Calculated properties

r2SCAN run on CuScS2 (space group P1), non-spin-polarized finished: theoretical direct gap E_g^dir = 1.43 eV [measured: CuScS2 (P3m1): smallest direct gap 2.3 eV (optical absorption)]
PBE run on SrZrF6 (space group Fm-3m) finished: magnetic moment = 0.0 μB/atom
r2SCAN run on Cs4Ge5Si4 (space group I4mm) finished: magnetic moment = 0.0 μB/atom
r2SCAN run on LaI3 (space group P2_1/m) finished: magnetic moment = 0.0 μB/atom
r2SCAN run on NaLiMn3S4 (space group P-42m) finished: mass density = 2.72 g/cm^3, energy above the lowest-energy combination of other phases = 20 meV/atom, energy of cohesion = 3.90 eV per atom
DD-r2SCANH with spin-orbit coupling run on CaSn(BO3)2 (space group R-3) finished: difference between the lowest direct and fundamental band gaps (E_dir − E_g) in DD-r2SCANH = 0.37 eV
r2SCAN+U run on AgCoF4 (space group Cmcm) finished: mass density = 4.45 g/cm^3, energy above the lowest-energy combination of other phases = 64 meV/atom
PBE linear response, mean field run on HfFe5 (space group F-43m), transition: Curie finished: linear-response mean-field estimate of the Curie point = 1539 K
r2SCAN+rVV10 run on Cs3AlCl6 (space group Fm-3m) finished: mass density = 3.19 g/cm^3, energy above the lowest-energy combination of other phases = 52 meV/atom, energy of cohesion = 3.57 eV per atom
derived from the filling of voids (a learned potential's choice of filling) run on Cu2Cr2O7Cl2 (space group C2), element: Li finished: Li insertion capacity = 64 mAh/g
r2SCAN+U run on NiFe5O8 (space group Cm) finished: mass density = 5.09 g/cm^3, energy above the lowest-energy combination of other phases = 68 meV/atom
PBE run on layered Li2MnO3 (space group C2/m) finished: site magnetic moment (max.) = 2.38 μB, magnetization = 0.00 T, magnetic energy difference ΔE = E_other − E_FM (lowest-energy other order) = -18 meV per magnetic atom [measured: ordered moment 2.345 μB (for Mn, 6 K, neutron powder diffraction)]
r2SCAN run on KRh6Sn4 (space group P-6m2) finished: magnetic moment = 0.0 μB/atom
r2SCAN run on Na2BeSiO4 (space group Pc) finished: mass density = 2.87 g/cm^3, energy above the lowest-energy combination of other phases = 9 meV/atom, energy of cohesion = 5.42 eV per atom
HSE06 run on Li4CuAlSe4 (space group Pmmn) finished: theoretical direct gap E_g^dir = 3.07 eV
HSE06 run on CoPSe (space group P213) finished: theoretical direct gap E_g^dir = 2.06 eV